First-principles data

compound & symmetry & system & method & remark & result & experimental value \\
\hline
TiSi$_{2}$C$_{3}$ & #156 & - & PBEsol & doubtful & m$_{e}$* 0.82 m_e & - \\
periclase (magnesium oxide) & - & - & HSE06 & - & theoretical VBM–CBM gap 6.6 eV & band gap = 7.83 eV (rock salt) \\
cupric oxide (CuO) & #131 & - & vdW-DF-cx & without LO-TO splitting & highest Γ-point phonon frequency 536 cm⁻¹ & CuO (monoclinic (tenorite), C2/c): highest zone-centre phonon = 625 cm⁻¹ (powder, 300 K, Raman spectroscopy) \\
PbGeAs$_{2}$ & #122 & lattice fixed to that of CdGeAs$_{2}$ & HSE06 & - & DOS near E$_{F}$ (about ±0.2 eV) 0.228 states/eV per atom & - \\
ScTlGeCl$_{6}$ & #149 & - & LDA & - & theoretical VBM–CBM gap 2.7 eV & - \\
Pt$_{5}$Au & #123 & -1.2% biaxial strain parallel to (001) & HSE06 & - & volume per atom 15 Å3/atom & - \\
Ta$_{3}$Fe$_{3}$Ni$_{3}$AlGa$_{2}$ & #44 & - & r²SCAN & - & formation enthalpy -0.3 eV/atom & - \\
Rb$_{3}$LuBr$_{5}$Cl & #1 & - & r2SCAN+D4 & doubtful & orientationally averaged effective hole mass (harmonic average) 2.555 m_e & - \\
MnInAl2 & I4/mmm & - & PBEsol+DMFT & - & largest screened d-shell local moment in the paramagnetic phase 2.683 μB; largest instantaneous d-electron local moment 3.058 μB & - \\
V$_{4}$CrFe & #123 & - & HSE06 & - & volume per atom 12 Å3/atom & - \\
N2Te3O & Cc & - & rVV10 & - & volume per atom 21 Å3/atom & - \\
V2Fe & P-3m1 & - & PBEsol & - & volume per atom 12 Å3/atom & - \\
V$_{3}$PdN & #221 & - & PBEsol & - & formation enthalpy -0.7 eV/atom & - \\
YScO3 & P63/mmc & - & BLYP & - & relative energy vs. the Pnma polymorph -16.26 meV atom⁻¹ & - \\
SiC & I212121 & +1% biaxial strain in the (001) plane & PBEsol & without LO-TO splitting & highest Γ-point phonon frequency 849 cm⁻¹ & unstrained SiC (3-layer polytype, F-43m): highest zone-centre phonon = 795 cm⁻¹ (Raman) \\
GaAlB$_{2}$P$_{4}$ & #38 & - & PBEsol & - & theoretical direct band gap 0.595 eV & - \\
BaPt3Ga4 & P4/mmm & - & HSE06 & - & elastic modulus C$_{33}$ 114.1 GPa; elastic modulus C$_{44}$ 30.66 GPa; polycrystalline Poisson's ratio ν (Hill average) 0.375; longitudinal sound velocity v$_{l}$ (polycrystalline) 3.328 km/s; transverse sound velocity v$_{t}$ of the polycrystalline aggregate 1.486 km/s; elastic-constant Debye temperature T$_{D}$ 184.1 K & - \\
Cs2PbF2At2 & I4/mmm & at 1.5 GPa & r²SCAN & - & volume per atom 33 Å3/atom & - \\
FrKCl$_{2}$ & #166 & - & r2SCAN+D3(BJ) & - & theoretical direct band gap 5.158 eV & - \\
Rb2TeCl4I2 & I4/mmm & at 4.5 GPa & r²SCAN & - & volume per atom 30 Å3/atom & - \\
nitrogen (N) & #15 & ε_[001] = +1%, uniaxial & HSE06+D3(BJ) & - & theoretical VBM–CBM gap 9.6 eV & N2 (Pa-3): optical gap = 8.5 eV (film, 6 K, VUV absorption) \\
MgPdO3 & P6322 & - & PBEsol & - & volume per atom 11 Å3/atom & - \\
wurtzite beryllium sulfide & - & - & HSE06+BSE & - & E$_{B}$ of the lowest-lying direct exciton 0.506 eV; 589 nm refractive index with excitonic contributions included 2.429 & - \\
Ag$_{3}$VTe$_{4}$ & #215 & - & vdW-DF & - & K$_{0}$ 18 GPa & - \\